Computed values

With PBE, we obtain for LiVO2 in R3m, No. 160 (remark: doubtful) a mass per unit volume of 4.280 g/cm^3, an average nearest-neighbor distance ⟨dNN⟩ of 2.029 Å, a length of lattice vector a of 2.782 Å, a c of 15.61 Å and a mean bond length between the V site and its 6 nearest neighbours of 2.015 Å. When LiVO2 (R-3m) is measured, the density is 4.4 g/cm³.
Calculations on Co2NiSi6 in I4/mmm, No. 139 (uniaxial ε_[100] = +2%, ε⊥ = 0) with MACE-MPA-0 (machine-learned potential) yield a strain energy per atom of 4.686 meV per atom and a uniaxial tensile stress (negative in compression) of 5.537 GPa.
Calculations on VP2 in C2/m, No. 12 with MS2 (remark: doubtful) yield a near-Fermi-level density of states (DOS, window half-width ≈ 0.2 eV) of 0.113 states/eV per atom.
With PBE, we obtain for PtAl in R-3m, No. 166 a near-Fermi-level density of states (DOS, window half-width ≈ 0.2 eV) of 0.263 states/eV per atom and a mean carrier speed at the Fermi energy of 9.882 10⁵ m/s.
Calculations on rutile HfO2 in P42/mnm (-3% biaxial strain in the (001) plane) with LDA (remark: without LO-TO splitting) yield a top zone-centre optical mode of 881 cm⁻¹. Measurements on unstrained HfO2 (P21/c) find a highest zone-centre phonon of 773 cm⁻¹ (Raman scattering).
Calculations on NaLiSi2 in Imm2, No. 44 with HSEsol yield a computed smallest direct gap of 0.657 eV.
Calculations on SnSi3O8 in C2/m (+1% biaxial strain in the (100) plane) with PBE yield a harmonic mean of the directional hole effective masses of 1.381 m_e, a strain energy per atom of 2.523 meV per atom and a mean in-plane stress σ∥ (positive = tensile) of 4.739 GPa.
With PBE, we obtain for GeSn2C2 in Imm2 (remark: doubtful: it includes the strain energy of another functional's geometry) a formation energy per atom of 0.94 eV atom⁻¹.
With PET-OMAD-S+D3(BJ) (machine-learned potential), we obtain for AgAlSSe in R3m, No. 160 (biaxial ε∥ = -1.5%, (0001) plane) a mean atomic volume of 21.9 A^3/atom.
With PBE, we obtain for WNb2C3 in P-3m1, No. 164 (under 7.5 GPa pressure) a mean atomic volume of 10.7 A^3/atom.
Calculations on Cu3Bi2PS6 in P-3m1 with MACE-MPA-0 (machine-learned potential) yield a lowest optical phonon frequency at Γ (imaginary shown as negative) of -226.6 cm⁻¹.
With SevenNet-l3i5 (machine-learned potential), we obtain for Cu8Sb3As in P4mm, No. 99 a mean atomic volume of 16.0 A^3/atom.